Calculated properties

In experiments on unstrained SiC (F-43m), the volume is 10.35 Å³/atom (diffraction). At the WC level, 3C-SiC in F-43m (+1.2% uniaxial strain along [001]) shows a cell volume per atom of 10.4 Å^3/atom.

At the PBE level, MgGeTi2O6 in R3, #146 shows a cell volume per atom of 11.3 Å^3/atom.

In the lab, YAu (Pm-3m) shows a volume of 22.54 Å³/atom (diffraction). At the PBE level, B2 YAu in Pm-3m shows a cell volume per atom of 23.4 Å^3/atom.

According to PET-OMat-S (machine-learned potential), ordered Hf0.75Ti0.25N in Pmm2, #25 ([001] axis strained uniaxially by -2.25%) has a cell volume per atom of 11.1 Å^3/atom.

At the MACE-MPA-0 (machine-learned potential) level, La2PtO4 in I4/mmm, #139 shows a cell volume per atom of 15.3 Å^3/atom.

When Pt2Si (I4/mmm) is measured, the volume is 15.49 Å³/atom (diffraction). At the PBEsol level, diplatinum silicide (Pt2Si) in P63/mmc, #194 shows a cell volume per atom of 14.6 Å^3/atom.

According to rigid-ion Morse (force field), Mg2ZnO3 in I4/mmm (-1.6% biaxial strain in the (001) plane) has a cell volume per atom of 9.2 Å^3/atom.

According to revTPSS, CsRbPtI6 in F-43m, #216 (-2.4% (111) biaxial strain) has a cell volume per atom of 40.5 Å^3/atom.

Measurements on RbCl (Fm-3m) at ambient pressure find a volume of 35.63 Å³/atom (diffraction). According to PBE, rock-salt RbCl in Fm-3m (at 6 GPa) has a cell volume per atom of 29.9 Å^3/atom.

In experiments on unstrained Ga2O3 (C2/m), the volume is 10.44 Å³/atom (273 K, diffraction). At the PBEsol level, β-Ga2O3 in C2/m (+2.4% biaxial strain in the (001) plane) shows a cell volume per atom of 10.9 Å^3/atom.

At the PBE+U level, Co3InAlO6 in Cm, #8 shows a cell volume per atom of 11.8 Å^3/atom.

According to PBE+D3(BJ), Hf2S3Te in P3m1 has a cell volume per atom of 23.6 Å^3/atom.

Measurements on unstrained MoN (P63mc) find a volume of 10.01 Å³/atom (diffraction). At the SevenNet-l3i5 (machine-learned potential) level, NiAs-type molybdenum mononitride in P63/mmc, #194 (+2.25% (10-10) biaxial strain) shows a cell volume per atom of 10.4 Å^3/atom.

At the PBEsol level, ordered W0.5Mo0.5Co3 in P-6m2, #187 shows a cell volume per atom of 11.1 Å^3/atom.

At the LDA level, SiCl3 in C2/m, #12 shows a cell volume per atom of 25.7 Å^3/atom.

When unstrained NiSi (Pnma) is measured, the volume is 12.15 Å³/atom (diffraction). According to GFN1-xTB (tight binding), orthorhombic nickel monosilicide in Pnma, #62 (+2% (001) biaxial strain) (remark: doubtful: it relaxed to a cell whose proportions differ from the given one's by over 8%) has a cell volume per atom of 14.1 Å^3/atom.

According to PBE+U, Na2CoV2O7 in P-421m has a cell volume per atom of 15.3 Å^3/atom.

According to Stillinger-Weber (force field), ordered Cd0.5Zn0.5S in P-4m2, #115 has a cell volume per atom of 22.2 Å^3/atom.

At the GFN1-xTB (tight binding) level, Ti2CN in Cmmm, #65 shows a cell volume per atom of 9.5 Å^3/atom.

At the PBEsol level, perovskite strontium molybdate(IV) in Pm-3m, #221 shows a cell volume per atom of 12.4 Å^3/atom.

In experiments on KNbO3 (P4mm), the volume is 12.98 Å³/atom (diffraction). At the PET-OMat-S (machine-learned potential) level, rhombohedral perovskite potassium niobate shows a cell volume per atom of 13.7 Å^3/atom.

At the MACE-MPA-0 (machine-learned potential) level, ordered In0.75Ga0.25As in Amm2, #38 (at 4 GPa) shows a cell volume per atom of 26.5 Å^3/atom.

According to LDA, SnCdSeTe in R3m, #160 has a cell volume per atom of 26.1 Å^3/atom.

At the PBE level, ordered Sn0.25Si0.75 in P3m1, #156 shows a cell volume per atom of 23.9 Å^3/atom.